Computed values

We ran MS-PBEl on Ge₅C (P3m1) and found that its density of states within about 0.2 eV of the Fermi level is 0.068 states/eV per atom.
We ran hybrid DFT (HSE06) on TiTaIr₂ (Pm) and found that its energy of formation is -0.9 eV per atom.
When Al₃Rh₂ (P-3m1) is calculated with DFT (PBEsol), the energy of formation is -0.8 eV per atom.
We ran DFT (r2SCAN) on AlIn₂GaO₄F₄ (Cm) and found that its computed band gap is 2.3 eV.
We ran DFT (PBEsol) on Ba₂Au (R-3m) and found that its volume is 47 Å³ per atom.
We ran hybrid DFT (HSE06) on HfZrVN₃ (P3m1) (in the unit cell of HfZrTiN₃) and found that its computed band gap is 0.0 eV.
When Sn₅Ge₄Si (Imm2) (pressurized to 4 GPa) is calculated with DFT (PBEsol), the lowest optical phonon at the zone centre (negative if imaginary) is 23.43 cm⁻¹.
We ran vdW-DF-C09 on MgV₄AlC₂ (P-6m2) and found that its computed band gap is 0.0 eV.
We ran r²SCAN+rVV10 on SrSnO2 (Pmmn) and found that its volume is 21 Å³ per atom.
We ran DFT (r2SCAN) on IrAgSn4 (P4/mmm) (remark: doubtful) and found that its Drude plasma energy (along c) is 5.995 eV.
When Co₂Ge₂STe₃ (R3m) is calculated with DFT-LDA, the density of states within about 0.2 eV of the Fermi level is 0.603 states/eV per atom.
We ran HISS on In₄N₃As (P3m1) (under uniaxial strain of -2.4% in the [0001] direction) and found that its energy relative to the unstrained cell is 5.895 meV/atom and its uniaxial stress, positive in tension is -4.285 GPa.
We ran HSE06+D3(BJ) on ZrVBr6 (P-31m) and found that its volume is 29 Å³ per atom.
When CsKPdI₂Cl₂ (P2/m) is calculated with hybrid DFT (HSE06), the highest zone-centre vibration of the computed cell is 315.1 cm⁻¹.
When In4GaAsSb4 (R3m) (at 4.5 GPa) is calculated with DFT (r2SCAN), the density of states within about 0.2 eV of the Fermi level is 0.025 states/eV per atom.
When InPbCrF₆ (P3) is calculated with hybrid DFT (HSE06), the net moment is 0.3 μB per atom.
When Y₄NS₃ (I4/mmm) is calculated with DFT (r2SCAN), the resistivity at 300 K is 36 μΩ cm.
We ran hybrid DFT (HSE06) on MoCu (P4/mmm) and found that its density of states within about 0.2 eV of the Fermi level is 0.546 states/eV per atom and its mean Fermi velocity is 7.098 10⁵ m/s.
When Ca₂Y₂AgAuSe₂Te₄ (Amm2) (in the unit cell of Sr₂Y₂AgAuSe₂Te₄) is calculated with DFT (PBEsol) (remark: without LO-TO splitting), the top optical phonon is 168 cm⁻¹.
When silver indium diselenide (AgInSe₂) (R-3m) (under uniaxial strain of -0.75% in the [1-100] direction) is calculated with r²SCAN+rVV10, the volume is 22 Å³ per atom. Experiment gives unstrained AgInSe2 (I-42d) a volume of 27.27 Å³/atom (diffraction).
When TaVC2 (Pmmn) is calculated with PET-OMAD-S (machine-learned potential), the volume is 10 Å³ per atom.
We ran vdW-DF3-opt1 on La₃FeBi (R3m) (under biaxial strain of -2% in the (0001) plane) and found that its volume is 28 Å³ per atom.
When calcium aluminum silicon nitride (CaAlSiN₃) (P2₁) is calculated with DFT (PBEsol), the bulk modulus is 175 GPa.
When Rb₄AgH₅ (R-3m) is calculated with r²SCAN+D3(BJ)-ATM (remark: without LO-TO splitting), the top optical phonon is 865 cm⁻¹.